Calculated properties

Crystal & Space group & System & Method & Remark & Result & measured \\
\hline
tetragonal ordered NaBr₀.₅Cl₀.₅ & P4/mmm & (110) face, t_film = 14.4 Å & PBE+D3 & - & ionization potential (IP) 6.69 eV & - \\
BaSrZr2O6 & Imm2 & - & PBEsol & - & ρ_calc 5.896 g/cc; average nearest-neighbour interatomic distance 2.190 Å; mean interatomic distance between zirconium and its 6 nearest neighbouring atoms 2.095 Å & - \\
HfZrTi2S8 & P2 & - & PBE & - & volume 21.0 Å³/atom & - \\
orthorhombic vanadium(III) oxybromide (VOBr) & Pmmn & 2D slab, 1 layer thick & r2SCAN+rVV10 & - & magnetization M 0.67 μB per atom & - \\
orthorhombic ordered CdTe₀.₅Se₀.₅ & C222 & (110) biaxial strain ε = -3.6% (a {100} plane of the underlying cubic structure) & r2SCANh+D4 & - & calculated maximum gap around the Fermi energy 1.440 eV; calculated ε(lowest unoccupied) − ε(highest occupied) 1.440 eV & - \\
monoclinic ScGaO₃ (scandium gallium oxide) & C2/m & (100) face, t_film = 6.3 Å & PBE & - & calculated energy gap 3.53 eV & - \\
tetragonal BaTeS₂ & P4̄2₁m & - & PBEsol & - & volume 25.5 Å³/atom & - \\
orthorhombic Cd₃SeTe₂ & Imm2 & (100) face, t_film = 4.5 Å & PBEsol & - & electron affinity 3.52 eV & - \\
orthorhombic ordered W₀.₅Mo₀.₅Te₂ & Pmma & 2D slab, 3-layer & HSE06 & - & calculated energy gap 1.31 eV & - \\
orthorhombic ordered Mg₀.₂₅Cd₀.₂₅Zn₀.₅O & Amm2 & cadmium-site silver, 1 of 4 replaced & MS2 & doubtful: it includes the strain energy of another functional's geometry & ΔE_sub 2.48 eV & - \\
orthorhombic CoNiSi₂ (cobalt nickel silicide) & Pmn2₁ & (010) face, t_film = 5.2 Å & PBEsol & - & DOS near E_F (about ±0.2 eV) 1.005 states/eV per atom & - \\
tetragonal TiSi₂C₃ & I4̄m2 & neutral vacancy on the titanium sublattice, 54 atoms/cell & PBE & doubtful: the moment doesn't fit the electron count, so bands are partly filled on this k-mesh & total magnetic moment per cell 0.960 μB; max. atomic spin moment m_s 0.099 μB & - \\
TiSSe & - & titanium-site iron in a sheet, x_Fe = 14.3% & LDA & - & total magnetic moment per cell 2 μB; max. atomic spin moment m_s 1.367 μB & - \\
W₂SnMoS₆Se₂ & - & 2D slab & HSE06 & doubtful: this k-mesh is coarse for a metal & workfunction 5.66 eV & - \\
hexagonal lithium antimonide & - & (0001) face, t_film = 4.2 Å & RPBE+D3 & - & surface formation energy 0.58 J m-2 & - \\
monoclinic OsCoSb₄ (osmium cobalt antimonide) & P2/m & - & LDA & - & bulk modulus 133 GPa & - \\
trigonal ordered Mg₀.₂₅Cd₀.₂₅Zn₀.₅S & P3m1 & (112̄0) face, t_film = 9.8 Å & r2SCAN & - & ionization potential (IP) 6.25 eV & - \\
WSeS & C2/m & sheet, 2 layers & SevenNet-0+D3(BJ) (machine-learned potential) & - & energy of cleavage 0.51 J m-2 & - \\
monoclinic ScSb₃Se₂Te₄ & Cm & neutral tellurium-on-antimony antisite defect (site 2 of 3), 30 atoms/cell & r2SCAN & doubtful: the moment doesn't fit the electron count, so bands are partly filled on this k-mesh & total magnetic moment per cell 0.778 μB; max. atomic spin moment m_s 0.128 μB & - \\
hexagonal manganese bismuth (MnBi) & P6₃/mmc & - & PBE & - & volume 23.2 Å³/atom & volume = 24.50 Å³/atom (diffraction) \\
cubic Sr₆SnPbO₂ (strontium tin lead oxide) & Fm3̄m & - & PBE & - & volume 28.0 Å³/atom & - \\
1T-titanium diselenide & - & 2D slab, 2-layer & r2SCAN+D3(BJ) & - & workfunction 5.44 eV & - \\
tetragonal germanium monoxide (GeO) & P4/nmm & - & LDA & - & volume 13.1 Å³/atom & - \\
BiSb₇S₆Se₆ & - & 2D slab & rVV10 & - & ΔE_mix vs. isostructural 2D Bi₄S₃Se₃ and 2D Sb₄S₃Se₃ -2.027 meV atom⁻¹ & - \\